Formula  Symmetry  System  Theory  Result  experimental value
chalcopyrite NaPN₂  I-42d, no. 122  -  GW (G0W0@PBEsol)  theoretical electronic band gap 6.49 eV  -
GdW4Si2  Pnnm  -  PBE+U  lattice constant a 7.069 Å; b-axis length 16.41 Å; cell length c 4.383 Å  -
KLaTi₂O₆  P4/mmm, no. 123  -  DFT (LDA)  E_f -3.50 eV per atom  -
galena (PbS)  Fm-3m  -  DFT (PBEsol)  E_f -0.55 eV per atom  formation enthalpy -100.4 kJ/mol (298 K)
ordered RuCl₁.₅Br₁.₅  Amm2, no. 38  uniaxially strained by +3% along [100]  rev-vdW-DF2  density of electronic states g(E) within roughly 0.2 eV on either side of the Fermi level 0.795 states/eV per atom; strain energy per atom 6.028 meV/atom; uniaxial stress (+ tensile, − compressive) 2.602 GPa  -
cubic VO  -  (110) in-plane biaxial strain of -3%  DFT (PBEsol)  atomic volume 9.0 Å3/atom  unstrained VO (Fm-3m): volume 8.74 Å³/atom (diffraction)
GaVC2  P3m1  -  PET-OMAD-S (machine-learned potential)  elastic stiffness c44 40.66 GPa; Hill-averaged Poisson ratio 0.366; longitudinal wave velocity of the polycrystalline aggregate 6.774 km/s; speed of sound (shear waves, polycrystal) 3.112 km/s; elastic Debye temperature θ_D 457.4 K  -
cubic BaTiO₃  Pm-3m, no. 221  starting symmetry: Pmmm  PW91  theoretical E_g (direct) 1.885 eV  band gap 3.41 eV (thermal gap from high-temperature equilibrium conductivity (above 600 C), conductivity minimum vs PO2)
ordered Al₀.₅In₀.₅N  Cmmm, no. 65  using the ScInN₂ cell parameters  DFT (PBEsol)  average nearest-neighbor distance 2.198 Å; average distance from the Al site to its 6 nearest neighbors 2.219 Å  -
Fe₂CO  R-3m, no. 166  -  DFT (LDA)  E_f -0.43 eV per atom  -
Li₂F  P-3m1, no. 164  -  DFT (PBEsol)  atomic volume 11.8 Å3/atom  -
ordered Sn₀.₅Ge₀.₅Te  P4/mmm, no. 123  -  SCAN  atomic volume 28.9 Å3/atom  -
Zr₂V₃W₄Mo  Cmm2, no. 35  -  DFT (r2SCAN)  lattice constant a 3.149 Å; b-axis length 4.600 Å; cell length c 22.19 Å; volumetric mass density 12.05 g/cm³; average nearest-neighbor distance 2.620 Å; distance from vanadium to the closest atom in its first coordination shell 2.547 Å  -
CsRbZrF₆  P-3m1, no. 164  uniaxially strained by -1.5% along [1-100]  DFT (r2SCAN)  lattice constant a 6.214 Å; cell length c 9.773 Å; volumetric mass density 4.261 g/cm³; average nearest-neighbor distance 2.231 Å; distance from cesium to the closest atom in its first coordination shell 2.990 Å; maximum distance from Cs to its first-shell neighbors 3.237 Å  -
spinel Si₃N₄  -  (001) in-plane biaxial strain of +0.5%  DFT (PBE)  atomic volume 8.5 Å3/atom  unstrained Si3N4 (P63/m): volume 10.42 Å³/atom (diffraction)
YInN₂  R-3m, no. 166  -  DFT (LDA)  theoretical E_g (direct) 2.175 eV  -